DFT results

PBEsol run on Li9BiSb2 (Immm) finished: density = 4.072 g/cm3, average nearest-neighbor distance ⟨d_NN⟩ = 2.817 angstrom, unit-cell parameter a = 4.628 angstrom, lattice parameter b = 6.538 angstrom, lattice parameter c = 13.88 angstrom, average distance between Sb and its 8 nearest neighbours = 2.818 angstrom
HSE06 run on monoclinic Rb2KInI2Br2 (P2/m, No. 10) finished: density = 3.458 g/cm3, average nearest-neighbor distance ⟨d_NN⟩ = 3.507 angstrom, unit-cell parameter a = 8.664 angstrom, lattice parameter b = 5.000 angstrom, lattice parameter c = 8.684 angstrom, lattice angle β of the conventional cell = 109.5 deg
r²SCAN run on tetragonal Ti4Cd3Hg (I4/mmm, No. 139) finished: density = 8.139 g/cm3, average nearest-neighbor distance ⟨d_NN⟩ = 2.915 angstrom, unit-cell parameter a = 5.830 angstrom, lattice parameter c = 8.756 angstrom, average distance from the Cd site to its 12 nearest neighbors = 2.976 angstrom
r2SCAN+D3(BJ) run on monoclinic Sc4SSeTe4 (Pm, No. 6) finished: density = 4.840 g/cm3, average nearest-neighbor distance ⟨d_NN⟩ = 2.742 angstrom, unit-cell parameter a = 6.958 angstrom, lattice parameter b = 4.019 angstrom, lattice parameter c = 10.10 angstrom, lattice angle β of the conventional cell = 103.2 deg
r²SCAN run on chalcopyrite silver aluminum diselenide (I-42d, No. 122) finished: density = 4.938 g/cm3, average nearest-neighbor distance ⟨d_NN⟩ = 2.464 angstrom, unit-cell parameter a = 6.002 angstrom, lattice parameter c = 10.93 angstrom, average distance from the Al site to its 4 nearest neighbors = 2.397 angstrom [experiment: density = 5.07 g/cm³ (chalcopyrite, X-ray), a = 5.95, c = 10.71 Å (experiment)]
r²SCAN run on tetragonal K2Ba2BiSb (P-4m2, No. 115), 1 + 1 superlattice finished: density = 3.957 g/cm3, average nearest-neighbor distance ⟨d_NN⟩ = 3.587 angstrom, unit-cell parameter a = 5.875 angstrom, lattice parameter c = 8.311 angstrom, average distance between Sb and its 8 nearest neighbours = 3.585 angstrom, average distance between Bi and its 8 nearest neighbours = 3.611 angstrom
r²SCAN run on trigonal RbLiHfF6 (P312, No. 149) finished: density = 4.161 g/cm3, average nearest-neighbor distance ⟨d_NN⟩ = 2.099 angstrom, unit-cell parameter a = 5.393 angstrom, lattice parameter c = 6.097 angstrom, average distance from the Hf site to its 6 nearest neighbors = 2.003 angstrom
r²SCAN run on MgInCu3Ag (R3m) finished: density = 7.821 g/cm3, average nearest-neighbor distance ⟨d_NN⟩ = 2.647 angstrom, unit-cell parameter a = 4.969 angstrom, lattice parameter c = 13.04 angstrom, average distance from the In site to its 16 nearest neighbors = 3.019 angstrom
r²SCAN run on Ag3Bi (Pmmn) finished: density = 10.71 g/cm3, average nearest-neighbor distance ⟨d_NN⟩ = 2.931 angstrom, unit-cell parameter a = 4.783 angstrom, lattice parameter b = 6.045 angstrom, lattice parameter c = 5.711 angstrom, average distance between Bi and its 12 nearest neighbours = 3.134 angstrom
r²SCAN run on orthorhombic VWMo2Si8 (Pmmm, No. 47) finished: density = 6.841 g/cm3, average nearest-neighbor distance ⟨d_NN⟩ = 2.575 angstrom, unit-cell parameter a = 3.185 angstrom, lattice parameter b = 6.356 angstrom, lattice parameter c = 7.809 angstrom, average distance from the V site to its 10 nearest neighbors = 2.566 angstrom
r²SCAN run on hexagonal Zr2Al (P-62m, No. 189) finished: density = 5.490 g/cm3, average nearest-neighbor distance ⟨d_NN⟩ = 2.992 angstrom, unit-cell parameter a = 5.526 angstrom, lattice parameter c = 4.791 angstrom, average distance from the Zr site to its 12 nearest neighbors = 3.137 angstrom [experiment: Zr2Al (phase not stated): density = 5.654 g/cm³ (X-ray density)]
r²SCAN run on Li3AgBr4 (I-42m) finished: density = 3.549 g/cm3, average nearest-neighbor distance ⟨d_NN⟩ = 2.550 angstrom, unit-cell parameter a = 5.958 angstrom, lattice parameter c = 11.82 angstrom, average distance from the Br site to its 4 nearest neighbors = 2.575 angstrom